DFT results

Crystal  Symmetry  System  Functional  Remark  Result  experimental value
Pca2₁ HfO2 with Ga on 12.5% and Nb on 12.5% of the cation sites  -  zero stress, one Hf24Ga4Nb4O64 special quasirandom structure (SQS)  LDA  not checked against measurements  a 5.189 angstrom; b-axis lattice parameter 4.924 angstrom; cell length c 4.966 angstrom  -
germanium-doped wurtzite GaN (18.8% of the cation sites) with 6.25% compensating cation vacancies  -  zero stress, one Ga36Ge9N48 special quasirandom structure (SQS)  LDA  not checked against measurements  a 3.146 angstrom; cell length c 5.128 angstrom  -
NiAs-type PtSb  P63/mmc  -  PBEsol  -  lattice constant a 4.170 angstrom; cell length c 5.472 angstrom  a = 4.13, c = 5.472 Å (NiAs type)
rs-GaN with 8.33 cation% Zn and 8.33 cation% Hf  -  zero stress, one Ga40Zn4Hf4N48 special quasirandom structure (SQS)  LDA  not checked against measurements  a 4.228 angstrom  -
perovskite-structured PbTiO3  -  (001) film, -1% biaxial epitaxial strain, Cm phase, a_pc ≤ b_pc  PBEsol  not checked against measurements; functionals give different space groups  lattice constant a 3.951 angstrom; unit cell parameter b 3.951 angstrom; unit-cell dimension c 3.962 angstrom; cell volume divided by the number of formula units 61.84 Å³; average M–X–M angle between connected octahedra 167.8 deg; maximum deviation from 90° of the angles between lattice vectors 0.6 deg  -
Y-doped rocksalt Ga0.75Sc0.25N with 4.17% of the cation sites substituted  -  zero stress, one Ga34Sc12Y2N48 special quasirandom structure (SQS)  LDA  not checked against measurements  a 4.287 angstrom  -
180° wall between polar domains on the (10-10) plane of wurtzite Al0.917Lu0.083N  -  IDB* zigzag inversion boundary, a single random decoration of 216 lattice sites  r2SCAN+rVV10  -  single-domain lattice parameter a 3.154 angstrom; cell length c (monodomain) 5.019 angstrom  -
Mg/W co-substituted anatase TiO2 with 1 Mg and 1 W on the Ti sublattice per 8 f.u.  -  lowest-energy config. found, stress = 0, SG P-42m, ideal anatase axes, a ≤ b  PBEsol  not checked against measurements  lattice constant a 3.779 angstrom; unit cell parameter b 3.779 angstrom; unit-cell dimension c 9.691 angstrom; cell volume divided by the number of formula units 34.60 Å³  -
wurtzite AlN co-doped with Mg (25% of cation sites) and Zr (25% of cation sites)  -  zero stress, one Al24Mg12Zr12N48 special quasirandom structure (SQS)  HSE06  not checked against measurements  a 3.333 angstrom; cell length c 4.993 angstrom  -
polar orthorhombic (Pca21) ZrO2 with Y on 12.5% of the cation sites, Ce on 6.25% of the cation sites and compensating vacancies on 3.12% of the O sites  -  stress-free, one quasi-random Zr26Y4Ce2O62 cell  r²SCAN  the polar phase is strongly distorted  a 5.281 angstrom; b-axis lattice parameter 5.158 angstrom; cell length c 5.156 angstrom  -
YCuIn  No. 189  -  r²SCAN  -  lattice constant a 7.458 angstrom; cell length c 3.911 angstrom  -
h-BN-like Al0.67Sc0.33N with 8.33% B substitution on the cation sublattice, layers constrained to be planar  -  in-plane lattice fixed to that of wurtzite (0001) at +1% biaxial strain, one Al28Sc16B4N48 special quasirandom structure  LDA  not checked against measurements  a 3.261 angstrom; cell length c 4.452 angstrom  -
wurtzite AlN co-doped with Ca (8.33% of cation sites) and Hf (8.33% of cation sites)  -  (0001) film, in-plane biaxial strain +3%, a single quasi-random Al40Ca4Hf4N48 configuration  LDA  not checked against measurements  a 3.281 angstrom; cell length c 4.852 angstrom  -
L12 Pd3Sn  Pm-3m  -  PBEsol  -  lattice constant a 3.974 angstrom  a = 3.974 Å (polycrystal, powder XRD)
NiAl  No. 221  isobaric, 8 GPa hydrostatic pressure  PBEsol  -  lattice constant a 2.824 angstrom  NiAl (B2, Pm-3m) at ambient pressure: a = 2.881 Å
polar orthorhombic Hf0.5Zr0.5O2 (space group 29) with a cation-site Ce fraction of 6.25%  -  (001) film, in-plane biaxial strain +3%, a single quasi-random Hf15Zr15Ce2O64 configuration  r2SCAN+rVV10  not checked against measurements  a 5.428 angstrom; b-axis lattice parameter 5.219 angstrom; cell length c 5.008 angstrom  -